Compound & Symmetry & Case & experiment & Method & Remark & Result \\
\hline
hexagonal Sr2BN2I & P63/mmc & - & Sr2BN2I (monoclinic): density = 3.936 g/cm³ (calculated from X-ray cell) & r2SCAN+rVV10 & - & density 4.09 g/cm³; energy above competing phases 16 meV/atom; cohesive energy 5.04 eV/atom \\
cubic Ni16Ti7Si6 & Fm-3m & compare: mixture & - & RPBE & - & volume in RPBE 12.59 Å³ per atom; formation energy in RPBE -0.620 eV per atom \\
cubic TlTi3N & Pm-3m & - & - & r2SCAN & - & calculated band gap 0.00 eV \\
tetragonal LuOBr (lutetium oxide bromide) & P4/nmm & - & - & rev-vdW-DF2 & - & calculated least direct gap 4.08 eV \\
tetragonal MnHf2B2 & P4/mbm & - & - & r2SCAN & - & density 11.71 g/cm³; energy above competing phases 63 meV/atom; cohesive energy 6.30 eV/atom; states at Fermi level 0.28 per eV per atom \\
orthorhombic Ir2Er6CaPo2 & Imm2 & element: F & - & r2SCAN & 4f levels left out & mean binding energy of F in the voids 6.03 eV; swelling on filling with F 1.6 %; F atoms taken up per formula unit 2; energy above rivals once filled with F 57 meV per atom; mean binding energy of the F that fills it 6.03 eV \\
orthorhombic Os2Nb & Cmcm & - & - & r2SCAN & - & volume 15.4 Å³/atom \\
monoclinic Mo3Fe2O8 & Cm & - & - & r2SCAN+U & - & formation energy -1.68 eV/atom \\
LaAgAu & Pnma & - & - & r2SCAN & - & density 10.23 g/cm³; energy above competing phases 11 meV/atom; cohesive energy 4.03 eV/atom; states at Fermi level 0.80 per eV per atom \\
monoclinic Nb3Y2Si4 & P21/c & - & - & r2SCAN & - & calculated band gap 0.00 eV \\
trigonal AlZnLiF6 & P-31c & - & - & r2SCAN & - & bulk modulus 100 GPa \\
tetragonal GaAc2RbS5 & I4/mcm & - & - & r2SCAN & - & density 5.32 g/cm³; energy above competing phases 30 meV/atom; cohesive energy 4.76 eV/atom \\
tetragonal RhLaN & P42/mmc & - & - & r2SCAN & - & volume 18.0 Å³/atom \\
orthorhombic B4CO4 & Cmc21 & - & - & r2SCAN & - & formation energy -1.82 eV/atom \\
orthorhombic Re8Mo3K5O31 & Amm2 & - & - & r2SCAN & - & formation energy -1.91 eV/atom \\
orthorhombic Ni2Sr2O5 & Amm2 & - & - & r2SCAN+U & - & largest atomic moment 0.69 μB; magnetisation 0.00 T; lead of parallel spins over the best other order -57 meV per magnetic atom \\
orthorhombic BiBaK & Pnma & - & - & r2SCAN+rVV10 & - & net magnetic moment 0.00 μB/atom \\
rhombohedral Pt4KAs2 & R-3m & - & - & r2SCAN & - & volume 20.1 Å³/atom \\
tetragonal Tl2TeBr6 & I4/m & - & Tl2TeBr6 (P4/mnc): optical gap = 2.06 eV (optical) & DD-RSH-CAM with spin-orbit coupling & - & calculated band gap 3.15 eV \\
orthorhombic AgCrCs4As2 & Imm2 & - & - & r2SCAN & - & formation energy -0.38 eV/atom \\
trigonal ZrCaTeO6 & P312 & - & - & an optimally tuned hybrid with spin-orbit coupling & - & calculated band gap 5.53 eV \\
Cs2GaAlH4 & Pmma & - & - & the Wannier-Mott model (on r2SCAN's masses and permittivity) & by the Wannier-Mott model & calculated binding energy of the exciton that the optical gap counts 0.11 eV \\
GdTe2O5Cl & P4/nmm & - & - & r2SCAN+rVV10 & - & density 6.90 g/cm³; energy above competing phases -10 meV/atom; cohesive energy 4.70 eV/atom \\
orthorhombic HgKRbBr4 & Cmcm & - & - & r2SCAN & - & net magnetic moment 0.00 μB/atom \\
Cs2CrF5 & P4/mmm & - & - & HSE06 & - & largest atomic moment 2.41 μB; magnetisation 0.00 T; lead of parallel spins over the best other order -9 meV per magnetic atom \\
orthorhombic PtYSi & Pnma & - & - & r2SCAN & - & spin polarisation of the current, negative for the minority spin 0.0 % \\
orthorhombic Yb2O3 (ytterbium sesquioxide) & Pmma & - & - & r2SCAN+rVV10 & - & net magnetic moment 0.00 μB/atom \\
VFe4Al8 & I4/mmm & double counting: fixed, kelvin: 600 & - & PBEsol+DMFT at 600 K with a fixed double counting & - & magnetic ions' share of the states at the poorer edge of the gap by DMFT, taken as 0 if there is no gap or a wide band sets it 0.0 % \\
Ag4IrO4 & I422 & - & - & r2SCAN & - & largest atomic moment 0.77 μB; magnetisation 0.00 T; size of the spin polarisation at Fermi level 0.0 %; lead of parallel spins over the best other order -112 meV per magnetic atom \\
orthorhombic Co2FeCa2Ge5 & Ibam & - & - & r2SCAN & - & largest atomic moment 2.63 μB; magnetisation 0.17 T; size of the spin polarisation at Fermi level 0.0 %; lead of parallel spins over the best other order 19 meV per magnetic atom \\
monoclinic MnS2 (manganese disulphide) & P21/c & - & MnS2 (hauerite, Pa-3): formation enthalpy = -223.8 kJ/mol (298 K) & r2SCAN & - & formation energy -0.55 eV/atom \\
LiMg2AlGe2 & P-4m2 & - & - & r2SCAN & - & volume 19.6 Å³/atom \\